## SrHfBi2Sb4 (P4/mmm, no. 123), at p = 4 GPa
DFT-PBEsol results
change in volume: -5.566 %

## Pd3Au2InSn2 (Pmm2, no. 25)
DFT-r2SCAN results
calculated band gap: 0.00 eV

## LiBiO3 (lithium bismuthate) (R-3c, no. 167), with the lattice vectors of LiNbO3
DFT-PBEsol results
elastic constant C33: 230.6 GPa
elastic constant C44: 87.64 GPa

## TiNb3Al2C2 (P3m1)
DFT-PBEsol results
lattice constant a: 3.069 Å
lattice constant c: 13.85 Å
density: 5.948 g/cm³
mean distance to the nearest neighbour: 2.322 Å
shortest distance from Nb to its first shell of neighbours: 2.158 Å
longest distance from Nb to its first shell of neighbours: 2.176 Å

## Ga2PSb (P4/mmm, no. 123), with the lattice vectors of In2PSb
revPBE results
density of states within about 0.2 eV of the Fermi level: 0.670 states/eV per atom

## FePtNi6 (P4/mmm, no. 123), +1% axial strain in the [100] direction
DFT-PBEsol results
net moment: 0.83 μB per atom

## Ga3AlP4 (Amm2, no. 38), +2% equibiaxial strain in (001)
GW (G0W0 from PBE) results
calculated band gap: 2.03 eV

## Zn3SiTe (Pmmm, no. 47)
PET-MAD-S 1.6 (machine-learned potential) results
remark: doubtful: it relaxed to a cell whose proportions differ from the given one's by over 8%; without LO-TO splitting
top optical phonon: 440 cm⁻¹

## BaCd2P2 (P-3m1, no. 164)
DFT-PBE results
remark: doubtful
mean electron mass: 0.15 electron masses

## rhombohedral elemental antimony, -1% equibiaxial strain in (10-10)
DFT-PBE results
lattice constant c: 11.36 Å
density: 6.445 g/cm³
mean distance to the nearest neighbour: 2.945 Å
shortest distance from Sb to its first shell of neighbours: 2.945 Å
longest distance from Sb to its first shell of neighbours: 2.966 Å
strain normal to the (10-10) plane: 0.772 %
experimental value: unstrained Sb (A7, R-3m): a = 4.3, c = 11.24 Å (hexagonal axes); unstrained Sb (hexagonal, R-3m): density 6.684 g/cm³ (298 K)

## SrZnOsO4 (I4mm)
optB86b-vdW results
remark: doubtful: it includes the strain energy of another functional's geometry
energy of formation: -1.52 eV per atom

## CoAgAl (I4mm, no. 107), -1.6% axial strain in the [001] direction
rev-vdW-DF2 results
remark: doubtful
density of states within about 0.2 eV of the Fermi level: 0.463 states/eV per atom

## PbGeCSi (P3m1, no. 156), -2.4% equibiaxial strain in (0001)
PW91 results
remark: doubtful: it includes the strain energy of another functional's geometry
energy relative to the unstrained cell: 30.99 meV/atom

## Ir2NiCu (I4/mmm, no. 139), with the lattice vectors of Co2NiCu
DFT-PBE results
mean distance to the nearest neighbour: 2.462 Å
mean distance from the Ir site to its 12 nearest neighbours: 2.510 Å

## ZnB4Ge (Pmmm, no. 47)
SevenNet-0 (machine-learned potential) results
remark: doubtful: it relaxed to a cell whose proportions differ from the given one's by over 8%
volume: 10.3 Å³ per atom

## W2MoO9 (Cmmm, no. 65)
DFT-PBEsol results
shear modulus (Hill average): 113.1 GPa
Young's modulus (Hill average): 280.6 GPa

## WReSe4 (P-6m2, no. 187)
PBE+D3(BJ) results
energy of formation: -0.31 eV per atom

## WMoO6 (Pmma, no. 51), ordered, space group Pmma, 33% unlike pairs
SCAN results
remark: doubtful: it includes the strain energy of another functional's geometry
energy of formation: -2.17 eV per atom

## YbAu2In (Fm-3m, no. 225), +1.5% equibiaxial strain in (111)
CHGNet 0.3.0 (machine-learned potential) results
energy relative to the unstrained cell: 0.764 meV/atom
mean in-plane stress, positive in tension: 0.472 GPa

## Fe3Pt3PdNi5 (Pm), +1.5% uniaxial strain along [100]
EAM (force field) results
volume: 12.2 Å³ per atom

## HfGeN2 (P4/mmm, no. 123)
DFT-r2SCAN results
density of states within about 0.2 eV of the Fermi level: 0.325 states/eV per atom
mean Fermi velocity: 7.301 10⁵ m/s

## Ti3NbSi4 (Pmmm, no. 47)
DFT-PBEsol results
density of states within about 0.2 eV of the Fermi level: 0.587 states/eV per atom

## InTe (R3m)
HSEsol results
calculated smallest direct gap: 0.751 eV
experimental value: InTe (tetragonal TlSe-type, I4/mcm): band gap 0.4 eV (77 K, scanning tunnelling spectroscopy)

## CaPd2Ge2 (I4/mmm)
SCAN results
density of states within about 0.2 eV of the Fermi level: 0.489 states/eV per atom